{"compound": "lanthanum nickel silicide (LaNi6Si4)", "space_group": "P-6m2", "system": "Ga replacing Si (GaSi) (9-fold site), 1 in 12", "method": "LDA", "remark": "doubtful: it includes the strain energy of another functional's geometry", "substitution energy E_sub [eV]": 0.84}
{"compound": "LaAg2Zn", "space_group": "R-3m", "system": "(11-20) surface, 6.9 Å film", "method": "optPBE-vdW", "remark": "doubtful: it includes the strain energy of another functional's geometry", "surface energy per unit area [J/m2]": 0.91}
{"compound": "MnAgCuSiS4", "space_group": "I-4", "method": "DD-r²SCANH", "calculated E_g [eV]": 2.63}
{"compound": "sodium scandium lead oxide (NaScPb2O6)", "space_group": "R3", "system": "neutral Pb vacancy (VPb) (site 1 of 2), 30-atom cell, from the pure elements", "method": "HSE06", "remark": "doubtful: it includes the strain energy of another functional's geometry", "energy of formation [eV]": 8.54}
{"compound": "Sr3SeTeS", "space_group": "C2/m", "method": "r²SCAN+SOC", "remark": "doubtful: it includes the strain energy of another functional's geometry", "E_form [eV atom⁻¹]": -2.25}
{"compound": "Sr-Ca-Cu compound SrCa3Cu4", "space_group": "P3m1", "system": "(11-20) face, 6.2 Å film", "method": "HISS", "remark": "doubtful: it includes the strain energy of another functional's geometry", "surface energy per unit area [J/m2]": 0.69}
{"compound": "sodium silver chloride (NaAg2Cl3)", "space_group": "I4/mmm", "system": "Br replacing Cl (BrCl) (next to 5 Ag and 1 Na), 1 in 15", "method": "r2SCAN", "substitution energy E_sub [eV]": 0.25}
{"compound": "Pr-Cd compound PrCd2", "space_group": "P6/mmm", "system": "(10-10) face, 8.8 Å film", "method": "PBEsol", "density of states within about 0.2 eV of the Fermi energy [states/eV per atom]": 2.870, "spin polarisation of the electronic states near the Fermi level [%]": 67.20, "largest local magnetic moment (spin contribution) [Bohr magnetons]": 2.425}
{"compound": "barium calcium selenide (BaCa4Se5)", "space_group": "C2/m", "method": "PET-OMAD-S (machine-learned potential)", "incompressibility [GPa]": 46}
{"compound": "beryllium cadmium lead arsenide (BeCdPb2As4)", "space_group": "I-42m", "method": "HSE06", "remark": "doubtful: it includes the strain energy of another functional's geometry", "E_form [eV atom⁻¹]": -0.07}
{"compound": "cadmium arsenide (CdAs2)", "space_group": "Pna2_1", "method": "r2SCAN", "E_form [eV atom⁻¹]": -0.15, "observed": "CdAs2 (I4122): formation enthalpy -0.0808 eV per atom (by electromotive force measurements)"}
{"compound": "tin oxide (Sn3O4)", "space_group": "P2_1/c", "system": "two-dimensional crystal, 2 layers", "method": "HSEsol", "calculated E_g [eV]": 2.69, "observed": "Sn3O4 (P21/c): band gap 2.61 eV (nanostructure, diffuse reflectance)"}